NbMoAl2 in P4mm was studied in HISS, where its calculated band gap equals 0.0 eV.
A Sn_In center (4-fold site) in indium(III) telluride in P1 (1 in 14) was studied in LDA (remark: doubtful: the cells may differ in a second way, such as a distortion that only some of them made, so their differences needn't come from the stated change), where its calculated energy of the lowest unoccupied state relative to the highest occupied state equals 0.000 eV.
BaOsFeO6 in P312 was studied in CHGNet 0.3.0 (machine-learned potential), where its bulk modulus B equals 59 GPa.
the (101) Hf4SnGe surface in P4/mcc (6.3 Å film) was studied in HSE06, where its calculated band gap equals 0.0 eV.
Within r²SCAN, YBi5Sc2O12 in P1 is found to have a mean interatomic distance between bismuth and its 6 nearest neighbouring atoms of 2.424 Å.
SrPb3TiVO8 in Amm2 was studied in HSE06, where its magnetic moment per atom equals 0.1 μ_B/atom.
Sc3AgRh2Ge3 in Amm2 was studied in PBEsol (remark: doubtful: the cell and its end members may not have kept one structure), where its mixing energy relative to ScRhGe and ScAgGe in the P-62m structure equals 27.00 meV/atom.
the (10-10) Zr3Ti3GeSi2 surface in P-62m (12.2 Å film) was studied in r²SCAN, where its E_surf equals 2.5 J m-2.
A (11-20)-oriented film of LaNiSi2 (about 8 Å thick (on the ordered crystal's own axes), with Nd for the outermost La) was studied in PBEsol, where its ⟨dNN⟩ equals 2.477 Å, its thickness excluding van der Waals radii equals 5.901 Å and its shortest interatomic distance between a substituted site and the remainder of the film equals 3.002 Å.
A 2D slab of MgV2O2F8 in C2/m (2 layers) was studied in r²SCAN+rVV10, where its cleavage energy Ecl equals 0.2 J m-2.
Within MS0, a N_O center (site 14 of 15) in Magnéli phase Ti8O15 (1 in 30) (remark: doubtful: it includes the strain energy of another functional's geometry) is found to have a substitutional energy of 3.1 eV.
Within r²SCAN+rVV10, the (100) surface of Pb3Sn2SeTe4 in Imm2 (8.9 Å film) (remark: doubtful: it includes the strain energy of another functional's geometry) is found to have an E_surf of 0.4 J m-2.
the (010) La2NiTiO6 surface in P2_1/c (8.3 Å film) was studied in WC, where its magnetic moment per atom equals 0.2 μ_B/atom.
A V_Cu⁰ center (next to 2 Au, 3 Cu and 5 Sn) in AuCu5Sn4 in P1 (30-atom cell, from the pure elements) was studied in PET-OMAD-S (machine-learned potential), where its E_f equals -0.6 eV.
delafossite AgInO2 in R-3m was studied in r²SCAN, where its cell volume per atom equals 15 A^3/atom. In experiments on AgInO2 (R-3m), the volume is 14.63 Å³/atom (diffraction).
A C_i⁰ center in HfTi3C2 in P6_3/mmc (48-atom cell, from the pure elements) was studied in PBEsol (remark: doubtful: the cells may differ in a second way, such as a distortion that only some of them made, so their differences needn't come from the stated change), where its E_f equals -2.0 eV.